| compound | space group | case | method | remark | result | experimental value |
|---|---|---|---|---|---|---|
| CaAuGa6 | P4/mmm | - | r2SCAN | - | heat of formation -0.35 eV atom⁻¹ | - |
| C49 ZrSi2 | - | P = 9 GPa | MS-PBEl | - | V/N 15.7 A^3/atom | ZrSi2 (Cmcm) at ambient pressure: volume 16.71 Å³/atom (diffraction) |
| RbMg4P2Bi | P4/mmm | - | MVS | - | harmonic average of the effective mass of holes over crystal directions 0.512 m0 | - |
| ZrSc7Sb4 | I-42m | - | PBEsol | - | softest optical mode frequency at q = 0 (negative if unstable) 86.56 1/cm | - |
| Sn2Ge2STe3 | R3m | -1.5% equibiaxial strain in (0001) | r2SCAN | - | V/N 28.5 A^3/atom | - |
| Sr4SbPBr2 | I-4m2 | P = 4 GPa | mBEEF | - | V/N 31.2 A^3/atom | - |
| CdScSbTe | R3m | - | r2SCAN | doubtful | harmonic average of the effective mass of holes over crystal directions 1.537 m0 | - |
| wolframite-type MgMoO4 | - | - | r2SCAN | - | softest optical mode frequency at q = 0 (negative if unstable) 110.0 1/cm; average ε∞ 4.490; direction-averaged n(0) 2.119 | MgMoO4 (C2/m): refractive index 1.82 (powder, at 589 nm, least principal value, grain immersion in white light) |
| RhSbSe | P213 | P = 10 GPa | HSE12s | - | calculated band gap Eg 1.29 eV | - |
| TaAs2 | P6222 | - | HSE06 | - | V/N 16.5 A^3/atom | - |
| rocksalt SrO | Fm-3m | under uniaxial strain of +1% in the [110] direction, other dimensions fixed | r2SCAN | - | ⟨dNN⟩ 2.585 Å; shortest center-to-vertex distance in the Sr coordination polyhedron 2.585 Å; largest Sr–ligand distance in the first coordination shell 2.598 Å | - |
| LuOsH6 | R-3m | - | PBEsol | - | net magnetization 0.06 μB/atom | - |
| Ag2MnPbSe4 | I-42m | - | PBEsol | doubtful: it relaxed to a cell whose proportions differ from the given one's by over 8% | net magnetization 0.38 μB/atom | - |
| WCu2Al | P4/mmm | - | PBEsol | - | ρ_calc 10.77 g/cm^3; ⟨dNN⟩ 2.551 Å; a 2.765 Å; lattice constant c 6.815 Å; average distance from the Cu site to its 12 nearest neighbors 2.652 Å | - |
| ScAl2N3 | Imm2 | - | HSE06 | - | calculated band gap Eg 3.76 eV | - |
| Ir2PdPtO8 | Immm | - | PBEsol | - | V/N 10.7 A^3/atom | - |